Calculated properties

[rMS-RPBEl] BiCdAs in #156: volume = 26.5 Å³ per atom
[OFR2] InMn in #221 (remark: not the ground state): volume = 17.8 Å³ per atom
[GGA-PBEsol] PbThLi2Se4 in #10: volume = 24.5 Å³ per atom
[GGA-PBEsol] Cd2SeS in P3m1, 1 + 1 superlattice: volume = 26.4 Å³ per atom
[r²SCAN] parascandolaite (MgKF3): volume = 12.5 Å³ per atom [observed: volume 12.67 Å³/atom (diffraction)]
[WC] MgRuPdIn in F-43m: volume = 16.1 Å³ per atom
[PBEsol+D3] Cs3KAg2P2 in Pm: volume = 31.1 Å³ per atom
[r²SCAN] Fe2YGeSi in #107, (001) plane strained biaxially by -0.75% (remark: doubtful: it relaxed to a cell whose proportions differ from the given one's by over 8%): volume = 16.0 Å³ per atom
[HSE] CaKCsBrI3 in #44: volume = 47.0 Å³ per atom
[HSE] chalcopyrite ZnSiN2, (110) plane strained biaxially by -1%: volume = 10.1 Å³ per atom
[PET-MAD-S 1.6 (machine-learned potential)] AlCdPSe in #160: volume = 24.0 Å³ per atom
[rVV10] Th3Se3H3IBr2 in #8: volume = 25.4 Å³ per atom
[PET-OMAD-S (machine-learned potential)] Li2ZnSi in F-43m: volume = 13.3 Å³ per atom [observed: Li2ZnSi (P-3m1): volume 16.06 Å³/atom (diffraction)]
[GGA-PBEsol] WNbZr in #74: volume = 18.8 Å³ per atom
[r²SCAN+rVV10] PbZnP2 in #122, (001) plane strained biaxially by +3%: volume = 24.2 Å³ per atom
[GGA-PBEsol] KBrF2 in #194: volume = 23.8 Å³ per atom